First-principles data

Pu$_3$MgAu$_4$ (space group Pmmm, orthorhombic) by r2SCAN meta-GGA → volume 22 Å³ per atom
RaMgF4 (space group Cmc21) by r2SCAN meta-GGA → volume 15 Å³ per atom
Li$_4$AgCrCl$_8$ (space group Cmmm, orthorhombic) by r²SCAN+U → volume 20 Å³ per atom
Nb4Ru5Zn (space group P4/mmm) by r2SCAN meta-GGA → volume 15 Å³ per atom
In$_2$Bi (space group Immm, orthorhombic) by r²SCAN+rVV10 → volume 29 Å³ per atom
K$_5$NaF$_6$ (space group C2/m, monoclinic) by r2SCAN meta-GGA → volume 18 Å³ per atom
C$_{19}$H$_{12}$N$_2$O$_2$ (space group C222$_1$, orthorhombic) by r²SCAN+rVV10 → volume 10 Å³ per atom
Pd$_8$AuSi$_2$ (space group Immm, orthorhombic) by r2SCAN meta-GGA → volume 15 Å³ per atom
BaFeCoP2 (space group I-4m2) by r2SCAN meta-GGA → volume 18 Å³ per atom
CePN3 (space group Cmcm) by r2SCAN meta-GGA → volume 13 Å³ per atom
kingite (Al$_3$(PO$_4$)$_2$F$_3$·7H$_2$O) by r²SCAN+rVV10 → volume 8 Å³ per atom [measured: volume = 8.72 Å³/atom (diffraction)]
Sr$_2$Rh$_2$Al$_3$ (space group C2/m, monoclinic) by r2SCAN meta-GGA → volume 22 Å³ per atom
Ti$_6$CrCo$_5$ (space group Cmmm, orthorhombic) by r2SCAN meta-GGA → volume 13 Å³ per atom
SrPt$_2$Al$_2$ (space group P4/nmm, tetragonal) by r2SCAN meta-GGA → volume 20 Å³ per atom
La$_2$Pt$_4$Sn$_3$Ge (space group P$\bar{4}$m2, tetragonal) by r2SCAN meta-GGA → volume 22 Å³ per atom
Nb$_5$Ru$_6$Al (space group Immm, orthorhombic) by r2SCAN meta-GGA → volume 15 Å³ per atom